Simulation summary

Ag₂Sn₃ (P-3m1), uniaxially strained by -3% along [11-20] by LAK -> density of states within about 0.2 eV of the Fermi energy 0.415 states/eV per atom
Sb₂InP₃ (P-6m2) by PBEsol -> density of states within about 0.2 eV of the Fermi energy 0.346 states/eV per atom
Mg₂PtAg (P4/mmm), +5.4% [100]/[001] shear strain by WC -> density of states within about 0.2 eV of the Fermi energy 0.331 states/eV per atom, mean magnitude of the group velocity on the Fermi surface 7.892 10⁵ m/s
LiCo2GaO4 (C2/m), +1% biaxial strain in the (001) plane by WC (remark: doubtful) -> density of states within about 0.2 eV of the Fermi energy 0.080 states/eV per atom
Nb4CNS2 (P-3m1), +3.6% shear strain between [1-100] and [0001] by r2SCAN -> density of states within about 0.2 eV of the Fermi energy 0.519 states/eV per atom
HfAgGa₂ (P4/mmm), (001) biaxial strain, ε = -1.5% by r2SCAN -> density of states within about 0.2 eV of the Fermi energy 0.298 states/eV per atom, mean magnitude of the group velocity on the Fermi surface 7.564 10⁵ m/s, half-trace of the in-plane stress tensor (compression negative) -3.256 GPa
RuCo4Cu (C2/m) by PBEsol -> density of states within about 0.2 eV of the Fermi energy 1.278 states/eV per atom, DOS spin polarization near E_F -32.92 %, largest local magnetic moment (spin contribution) 1.518 μB
Mo₆SnAs (Pm-3) by AM05 -> density of states within about 0.2 eV of the Fermi energy 0.590 states/eV per atom
ordered Fe₂Sb₀.₅As₀.₅ (P4mm), (110)-plane biaxial strain: -3.6%, cell clamped out of plane by PBEsol -> density of states within about 0.2 eV of the Fermi energy 0.958 states/eV per atom, DOS spin polarization near E_F -48.12 %, largest local magnetic moment (spin contribution) 2.279 μB, elastic strain energy 46.03 meV/atom, half-trace of the in-plane stress tensor (compression negative) -16.49 GPa
Ta2Ru2CN3 (C2/m) by PBE -> density of states within about 0.2 eV of the Fermi energy 0.442 states/eV per atom
Ag₃In₄Sn (Pm), uniaxially strained by +1% along [001] by LDA -> density of states within about 0.2 eV of the Fermi energy 0.357 states/eV per atom, σ_uniaxial (tensile > 0) 0.335 GPa
NiB (P63/mmc) by PBE -> density of states within about 0.2 eV of the Fermi energy 0.570 states/eV per atom, mean magnitude of the group velocity on the Fermi surface 3.808 10⁵ m/s
Re₂FeB₂ (P4/mbm) by PBEsol -> density of states within about 0.2 eV of the Fermi energy 0.722 states/eV per atom
NbCrN₂ (P4/mmm), uniaxially strained by +3% along [100] by r2SCAN -> density of states within about 0.2 eV of the Fermi energy 0.457 states/eV per atom, mean magnitude of the group velocity on the Fermi surface 5.767 10⁵ m/s, DOS spin polarization near E_F 17.52 %, largest local magnetic moment (spin contribution) 2.906 μB
GaTaCSn (P3m1), under 1.5 GPa by r2SCAN -> density of states within about 0.2 eV of the Fermi energy 0.458 states/eV per atom
AuInSn3 (Cc) by r2SCAN -> density of states within about 0.2 eV of the Fermi energy 0.400 states/eV per atom
Nb3Sn (Pm-3m) by PBEsol -> density of states within about 0.2 eV of the Fermi energy 1.029 states/eV per atom
FeO (Fm-3m), +2.4% biaxial strain in the (111) plane by r2SCAN -> density of states within about 0.2 eV of the Fermi energy 0.634 states/eV per atom, mean magnitude of the group velocity on the Fermi surface 3.019 10⁵ m/s, DOS spin polarization near E_F -99.83 %, largest local magnetic moment (spin contribution) 3.681 μB, elastic strain energy 7.706 meV/atom, half-trace of the in-plane stress tensor (compression negative) 5.364 GPa [experimental value: FeO (Fm-3m): ordered moment = 4.03 μB (for Fe, for the composition Fe₀.₉₉O, at 8 K, by neutron diffraction, on a powder)]
Co₃NiSi₄ (R3) by r2SCAN -> density of states within about 0.2 eV of the Fermi energy 0.371 states/eV per atom
CuSbS₂ (P3m1) by PBEsol -> density of states within about 0.2 eV of the Fermi energy 0.615 states/eV per atom, mean magnitude of the group velocity on the Fermi surface 3.864 10⁵ m/s
BaFeO3 (Pm-3m), +2.25% shear strain between [001] and [110] by WC -> density of states within about 0.2 eV of the Fermi energy 0.225 states/eV per atom, DOS spin polarization near E_F -25.48 %, largest local magnetic moment (spin contribution) 2.797 μB, elastic strain energy 2.353 meV/atom, τ 2.800 GPa
PbWS₂Se₂ (P2/m), uniaxially strained by +0.8% along [001] by rev-vdW-DF2 (remark: doubtful) -> density of states within about 0.2 eV of the Fermi energy 0.347 states/eV per atom
MnGeO₃ (R3), at the lattice parameters of MnSnO₃ by PBEsol (remark: doubtful) -> density of states within about 0.2 eV of the Fermi energy 0.218 states/eV per atom
ordered Hf₀.₆Zr₀.₄N (C2/m) by r2SCAN -> density of states within about 0.2 eV of the Fermi energy 0.312 states/eV per atom
InGaNSb (Pmm2) by rSCAN (remark: doubtful) -> density of states within about 0.2 eV of the Fermi energy 0.281 states/eV per atom
Pt₃Ni₃Al₂ (Pmmm), (001)-plane biaxial strain: +2.4%, cell clamped out of plane by PBE -> density of states within about 0.2 eV of the Fermi energy 0.760 states/eV per atom, DOS spin polarization near E_F -42.09 %, largest local magnetic moment (spin contribution) 0.439 μB, elastic strain energy 18.73 meV/atom, half-trace of the in-plane stress tensor (compression negative) 9.086 GPa
AgZn₃ (P-6m2), (0001)-plane biaxial strain: +3.6%, cell clamped out of plane by PBE+D4 (remark: doubtful) -> density of states within about 0.2 eV of the Fermi energy 0.235 states/eV per atom, mean magnitude of the group velocity on the Fermi surface 11.45 10⁵ m/s, elastic strain energy 21.58 meV/atom
Ti₂NbN₃ (Immm), (100)-plane biaxial strain: +2%, cell clamped out of plane by PBE -> density of states within about 0.2 eV of the Fermi energy 0.459 states/eV per atom, elastic strain energy 16.05 meV/atom, half-trace of the in-plane stress tensor (compression negative) 12.49 GPa
Fe₂O₃ (R-3c), (0001) biaxial strain, ε = -3% by LDA -> density of states within about 0.2 eV of the Fermi energy 0.775 states/eV per atom, DOS spin polarization near E_F -96.64 %, largest local magnetic moment (spin contribution) 0.908 μB [experimental value: unstrained Fe2O3 (α, corundum, R-3c): ordered moment = 5 μB (for Fe, approximate, neutron diffraction)]
GePb₂C₂ (R3m), under 1.5 GPa by PBE -> density of states within about 0.2 eV of the Fermi energy 0.338 states/eV per atom
MoReS₄ (P-6m2) by rev-vdW-DF2 -> density of states within about 0.2 eV of the Fermi energy 0.591 states/eV per atom, DOS spin polarization near E_F 8.94 %, largest local magnetic moment (spin contribution) 0.239 μB
Ga₂NSb (R3m) by PBE -> density of states within about 0.2 eV of the Fermi energy 0.310 states/eV per atom